Computed values

According to PBEsol, Ir2 Mo2 Ni1 Si4 in P3m1 has a cell volume per atom of 15.2 Å^3/atom.
According to PET-OMat-S (machine-learned potential), Bi1 Mn1 O6 Sr2 in Fm-3m has a cell volume per atom of 13.8 Å^3/atom.
According to PBEsol, Cd3 Se2 Sn1 Te2 in C2/m has a cell volume per atom of 25.6 Å^3/atom.
According to SevenNet-0 (machine-learned potential), O6 Si2 Zr1 in C222 has a cell volume per atom of 17.7 Å^3/atom.
At the PET-OMAD-S (machine-learned potential) level, C7 Mo2 Si5 in R3m ((0001) in-plane biaxial strain of +1%) shows a cell volume per atom of 11.1 Å^3/atom.
According to PBE, ordered Ba$_{0.5}$Sr$_{0.5}$HfO$_{3}$ in Fm-3m has a cell volume per atom of 14.7 Å^3/atom.
According to PBEsol, ordered Sn$_{0.0625}$Si$_{0.9375}$ in Amm2 has a cell volume per atom of 20.9 Å^3/atom.
According to PBEsol+U, Ca2 O6 Sn1 Ti1 in P4/mmm has a cell volume per atom of 12.4 Å^3/atom.
At the PBE level, InGa3N4 in Pm (+1% uniaxial strain along [010]) shows a cell volume per atom of 12.8 Å^3/atom.
According to LDA, O2 Zr1 in P4$_{2}$/nmc has a cell volume per atom of 10.7 Å^3/atom. Experimentally, it has a volume of 11.16 Å³/atom (diffraction).
At the PBEsol level, Au1 In1 Sn1 in Amm2 (-1% uniaxial strain parallel to [001]) shows a cell volume per atom of 23.8 Å^3/atom.
According to PBEsol, C1 Hf1 in P6$_{3}$/mmc (initial structure: NiAs type) has a cell volume per atom of 12.9 Å^3/atom.
At the LDA level, 1T-RhTe2 in P-3m1 shows a cell volume per atom of 22.9 Å^3/atom. As measured, RhTe2 (Pa-3) has a volume of 22.27 Å³/atom (diffraction).
At the PBEsol level, Co3 Si4 V2 in P-3m1 shows a cell volume per atom of 12.9 Å^3/atom.
According to CHGNet 0.3.0 (machine-learned potential), Hf1 Mo1 O8 Ti2 in Cmmm has a cell volume per atom of 11.6 Å^3/atom.
At the PET-OMAD-S (machine-learned potential) level, ordered Sn$_{0.5}$Ge$_{0.5}$Te in P4/mmm shows a cell volume per atom of 28.3 Å^3/atom.